| formula | space group | case | theory | remark | result | lab value |
|---|---|---|---|---|---|---|
| L12 ScIr₃ | Pm-3m | - | DFT-r2SCAN | - | formation energy from the elements -0.66 eV per atom | - |
| rock-salt zinc monosulfide | Fm-3m | - | DFT-r2SCAN | - | bulk modulus B0 98 GPa | bulk modulus 85 GPa (high-pressure phase, powder, isothermal, extrapolated to zero pressure, derivative assumed 4, static compression) |
| β-Sr₂CrO₄ | Pna2₁ | - | r2SCAN+U | the magnetic order is undecided | maximum magnetic moment on an individual atom 1.52 μB; magnetic polarization J 0.00 T; magnetic energy difference ΔE = E_other − EFM (lowest-energy other order) -1 meV per magnetic atom | - |
| BaEr₂Te₄ | Pnma | - | r2SCAN+rVV10 | 4f moments left out | magnetic moment 0.00 Bohr magnetons per atom | - |
| K₃GeO₃(NH₂) | P-1 | - | DFT-HSE06 | - | calculated Eg (direct) 5.06 eV | - |
| Mg₃MoO₆ | R-3 | - | DFT-r2SCAN | - | formation energy from the elements -2.64 eV per atom | - |
| Zr8N7 | C2/m | interstitial N | DFT-r2SCAN | - | Eb of one added N atom 3.37 eV; ΔV_rel(N_i) -0.4 Å3; change in total magnetic moment of the cell on adding one N atom 0.00 μB | - |
| Heusler Co₂FeGe | Fm-3m | - | DFT-r2SCAN | - | magnetic moment 1.50 Bohr magnetons per atom | saturation moment per atom 1.525 μB (polycrystal, magnetometry) |
| Ir₃Sn₄(101) | Pnma | - | DFT-PBEsol | - | E_surf 1.02 J/m2 | - |
| Zn₃Ta₂O₈(110) | C2/c | - | the study of adsorption in HSE06+D4 (starting from r2SCAN's structures) | - | HSE06-D4 adsorption energy of OH 2.17 eV | - |
| Nb6Co16Ge7 | Fm-3m | (110) surface | DFT-r2SCAN | - | adsorption energy E_ads of H at the r2SCAN level -1.01 eV; r2SCAN Ead(OH) -1.857 eV; difference in adsorption energy (H minus OH) at the r2SCAN level 0.85 eV | - |
| ordered MgSiAs₀.₅P₁.₅(101) | C2 | - | DFT-r2SCAN | - | E_surf 0.87 J/m2 | - |
| TaRh₇(111) | Fm-3m | - | DFT-r2SCAN | - | E_surf 2.29 J/m2 | - |
| Sb3Te2S2 | C2/m | (310) surface | r2SCAN+rVV10 | - | E_surf 0.22 J/m2 | - |
| Ca8Zn7SnO16 | P1 | no spin | r2SCANh | - | formation energy from the elements -2.32 eV per atom | - |
| MgIr6Al5 | Immm | - | DFT-r2SCAN | - | bulk modulus B0 237 GPa | - |
| CrB-type vanadium monoboride(130) | - | - | r2SCAN+rVV10 | - | vacuum work function 4.77 eV | - |
| Lu₃SbO₇ | Cmcm | - | r2SCANh | - | magnetic moment 0.00 Bohr magnetons per atom | - |
| K₂AuGa | P4/nmm | - | r2SCAN+rVV10 | - | bulk modulus B0 13 GPa | - |
| La3AsO | Pm-3m | - | r2SCAN+rVV10 | - | average volume per atom 23.7 Å³ per atom | - |
| calcium pyrotantalate (Ca₂Ta₂O₇) | Imma | (011)-oriented surface | DFT-r2SCAN | - | E_surf 1.42 J/m2 | - |
| WO3 | Pbcm | N on O's site | the study of a defect (r2SCAN, against HSE06's band edges) | - | defect formation energy at mid-gap under the most favorable growth conditions 3.18 eV | - |
| Ca₈La₈Fe₈RhSn₇O₄₈ | P1 | - | r2SCAN+U | - | average volume per atom 12.3 Å³ per atom | - |
| ordered Mg₀.₂₅Cd₀.₇₅Se | P-43m | - | HSE06 with spin-orbit coupling where it matters, averaged at 300 K, over all directions | - | direction-averaged hole mass from HSE06 0.86 mₑ | - |
| spinel nickel orthogermanate(311) | - | - | DFT-r2SCAN | - | E_surf 1.78 J/m2 | - |
| ZrAsSe(011) | Immm | - | DFT-r2SCAN | - | vacuum work function 5.10 eV | - |
| La₄Ni₃FeO₁₂ | P-1 | - | DFT-r2SCAN | - | ρ 7.10 g/cm³; energy relative to the most stable decomposition products -1 meV per atom; cohesive energy of the solid 5.99 eV per atom; total DOS at the Fermi energy 0.11 per eV per atom | - |
| K₄HfTe₄(110) | P4₂/nmc | - | r2SCAN+rVV10 | - | E_surf 0.18 J/m2 | - |
| L12 Pd₃Sn(111) | - | - | DFT-r2SCAN | on (111), nearest to Pd and Sn | kinetic barrier to dissociative adsorption of H₂O gas with the r2SCAN meta-GGA 0.87 eV; r²SCAN barrier height ΔE‡ for dissociating adsorbed H₂O 1.17 eV; ETS for H₂O dissociation in r2SCAN 0.87 eV; r2SCAN dissociative adsorption energy of H₂O (adjacent fragments) 0.00 eV | - |
| KNd₂CuS₄ | Cmcm | - | DFT-HSE06 | - | ρ 4.34 g/cm³; energy relative to the most stable decomposition products -13 meV per atom | - |
| Tb(SeO₃)Br | Pnma | - | G0W0@r2SCAN | 4f levels left out | bandgap calculated with G0W0 6.90 eV | - |
| Na₂Pb₃S₄ | C2/m | neutral S-site vacancy | HSE06+D3 | - | M_tot(with vacancy) − M_tot(pristine) 0.00 μB | - |